First-principles data

We ran optB88-vdW on Rh$_4$Co (space group C2/m) and found that its computed band gap is 0.00 eV.
We ran HSE06 on a (010)-oriented ScAlGe surface (space group Cmcm) (9.8 Å film) and found that its computed band gap is 0.00 eV.
Experiment gives Mg0.2Zn0.8O (wurtzite, P63mc) a band gap of 3.58 eV (film, 300 K, UV-Vis transmittance and reflectance). We ran HSE06 on a (010)-oriented ordered Mg$_{0.2}$Zn$_{0.8}$O surface (space group Immm) (4.3 Å film) and found that its computed band gap is 2.73 eV.
We ran MVS on the (100) surface of Rh8Pd (space group I4/mmm) (8.0 Å film) and found that its computed band gap is 0.00 eV.
We ran r2SCAN+D3(BJ) on Bi$_4$Te$_3$SeS$_2$ (space group Cm) and found that its computed band gap is 0.54 eV.
We ran SOGGA on BaSrPt$_2$Te$_2$ (space group Imm2) and found that its computed band gap is 0.00 eV.
When a (010)-oriented RuRhTe$_4$ surface (space group P2$_1$/c) (12.8 Å film) is calculated with vdW-DF3-opt1, the computed band gap is 0.00 eV.
When a (001)-oriented ZrNi$_4$P$_2$ surface (space group P4$_2$/mnm) (3.5 Å film) is calculated with PBEsol+DMFT, the computed band gap is 0.00 eV.
We ran HISS on Pb4CdS5 (space group I4/m) and found that its computed band gap is 1.64 eV.
When GaAl$_4$P$_2$As$_3$ (space group I-4m2) is calculated with HISS, the computed band gap is 2.45 eV.
When a (11-20)-oriented CaHgO$_2$ surface (space group R-3m) (3.6 Å film) is calculated with PBEsol, the computed band gap is 3.04 eV.
When a thin (100)-oriented layer of Ba$_2$SrS$_3$ (about 11 Å thick ({110} on the underlying cubic axes), with Ca for the outermost Ba) is calculated with HISS, the computed band gap is 2.95 eV.